Simulation summary

When WMo3S4Se4 in Pm (-3% biaxial strain in the (001) plane) is calculated with GFN1-xTB (tight binding) (remark: doubtful: it relaxed to a cell whose proportions differ from the given one's by over 8%), the volume per atom is 17.6 Å3/atom.
We ran LDA on AlBe in P-6m2, #187 (at 16 GPa) and found that its D(E) averaged from about 0.2 eV below to about 0.2 eV above E<sub>F</sub> is 0.381 states/eV per atom and its ⟨v<sub>F</sub>⟩ is 11.28 10⁵ m/s.
We ran PBEsol on AgCl<sub>6</sub>InRb<sub>2</sub> double perovskite (-1.5% biaxial strain in the (001) plane) and found that its volume per atom is 26.9 Å3/atom.
When wurtzite GaN in P63mc (+1% uniaxial strain along [11-20]) is calculated with GW (G₀W₀@PBE), the calculated E<sub>g</sub>^dir is 2.653 eV. Experimentally, unstrained GaN (wurtzite, P63mc) has a band gap of 3.4 eV (optical).
We ran PET-OMAD-S (machine-learned potential) on AsPSiZn in P3m1, #156 and found that its single-crystal elastic constant C44 is 32.47 GPa.
When O<sub>8</sub>ScTa<sub>2</sub>Y in P2, #3 (-0.75% biaxial strain in the (010) plane) is calculated with r²SCAN, the lattice constant a is 4.936 Å, the b-axis length is 5.730 Å, the lattice constant c is 5.162 Å, the ρ is 7.105 g/cm3, the mean nearest-neighbour distance is 1.963 Å and the minimum first-shell distance around O is 1.885 Å.
We ran PBE on C<sub>2</sub>SiTa in P3m1, #156 and found that its D(E) averaged from about 0.2 eV below to about 0.2 eV above E<sub>F</sub> is 0.203 states/eV per atom.
We ran r²SCAN on PbSi<sub>2</sub> in P3m1, #156 and found that its E<sub>form</sub> is 0.36 eV per atom.
When SnSiO4 in Cmmm is calculated with PW91, the volume per atom is 10.2 Å3/atom.
When BIn<sub>2</sub>N<sub>4</sub>Sc in Cm, #8 is calculated with PBEsol (remark: without LO-TO splitting), the highest optical phonon frequency at Γ is 856 1/cm.
We ran MACE-MPA-0 (machine-learned potential) on GaIn<sub>3</sub>N<sub>3</sub>Sb in Pmm2, #25 and found that its E<sub>form</sub> is 0.09 eV per atom.
We ran r²SCAN on O<sub>6</sub>PbSrTa<sub>2</sub> in P4/mmm, #123 (on the lattice of BaSrTa2O6) and found that its mean nearest-neighbour distance is 2.189 Å and its average Pb-site bond length (12 nearest neighbors) is 2.909 Å.
We ran PBEsol on Ag<sub>3</sub>Pt in Pm-3m, #221 and found that its volume per atom is 16.1 Å3/atom.
When Bi2FeAlO6 in R3 is calculated with MACE-MPA-0 (machine-learned potential) (remark: not the ground state), the volume per atom is 12.4 Å3/atom.
We ran PBEsol on tetragonal SrSnO3 in I4/mcm and found that its ΔE relative to Pm-3m is -38.13 meV per atom.
When Pb2STe in P4/mmm is calculated with rSCAN, the calculated E<sub>g</sub>^dir is 0.274 eV.
We ran LDA on Nb<sub>2</sub>O<sub>5</sub> in I4/mmm, #139 and found that its volume per atom is 18.5 Å3/atom. As measured, Nb2O5 (C2/c) has a volume of 11.91 Å³/atom (diffraction).
We ran SCAN on AlO<sub>3</sub>Y in R32, #155 (-2% uniaxial strain along [0001]) and found that its volume per atom is 11.2 Å3/atom. In experiments on unstrained AlO3Y (P63/mmc), the volume is 12.34 Å³/atom (diffraction).
When trigonal AlGaIn2N4 in P3m1 (-2.4% uniaxial strain along [0001]) is calculated with PET-MAD-S 1.6+D3(BJ) (machine-learned potential), the volume per atom is 12.9 Å3/atom.
When BaClHfSi in R3m, #160 is calculated with PET-MAD-S 1.6 (machine-learned potential), the E<sub>form</sub> is -0.88 eV per atom.
When MgO<sub>10</sub>Sr<sub>4</sub>Ti<sub>3</sub> in I-4m2, #119 is calculated with PBE (remark: doubtful: it includes the strain energy of another functional's geometry), the ΔE relative to Cm is 87.15 meV per atom.
When Ag<sub>2</sub>CdGeSe<sub>4</sub> in Fmm2, #42 is calculated with PBE+D3(BJ), the volume per atom is 26.3 Å3/atom.
We ran HSE06 on HfO<sub>3</sub>Pb in Pm-3m, #221 (on the lattice of PbTiO3) and found that its calculated electronic band gap is 3.49 eV. As measured, unstrained HfO3Pb (perovskite, Pbam) has a band gap of 3.4 eV (optical measurement).
When Pb4SSeTe2 in R3m is calculated with PBEsol, the ρ is 7.609 g/cm3, the mean nearest-neighbour distance is 2.891 Å, the lattice constant a is 5.284 Å, the lattice constant c is 32.35 Å and the average Pb-site bond length (4 nearest neighbors) is 3.016 Å.
We ran PBEsol on ordered Hf<sub>0.25</sub>Zr<sub>0.75</sub>Se<sub>2</sub> in Pmmm, #47 and found that its E<sub>form</sub> is -1.03 eV per atom.
We ran MACE-MPA-0 (machine-learned potential) on BaO<sub>6</sub>SrTi<sub>2</sub> in Fm-3m, #225 (at 20 GPa) and found that its volume per atom is 11.6 Å3/atom.
We ran PBEsol on Zr2Ti2VN5 in R3m and found that its lattice constant a is 3.065 Å, its lattice constant c is 37.34 Å, its ρ is 6.543 g/cm3, its mean nearest-neighbour distance is 2.146 Å, its minimum first-shell distance around Ti is 2.112 Å and its d<sub>max</sub> from Ti to its first coordination shell is 2.146 Å.
We ran LDA on GeO<sub>6</sub>Si<sub>2</sub> in C2, #5 (-1.2% uniaxial strain along [001]) (remark: doubtful) and found that its hole eff. mass (directional harmonic avg.) is 3.193 m_e.
When pyrite-type MgTe<sub>2</sub> (+1.5% biaxial strain in the (111) plane) is calculated with r²SCAN, the calculated E<sub>g</sub>^dir is 1.436 eV.
We ran r²SCAN on CoMo<sub>2</sub>Ru in P3m1, #156 and found that its calculated electronic band gap is 0.00 eV.
When Au<sub>5</sub>Sb in R32, #155 (+0.8% biaxial strain in the (0001) plane) is calculated with PBEsol (remark: doubtful), the lattice constant c is 13.87 Å.
We ran PBE on Al<sub>3</sub>As<sub>2</sub>InP<sub>2</sub> in Pm, #6 (+0.8% biaxial strain in the (001) plane) (remark: doubtful) and found that its ε(0) is 12.3.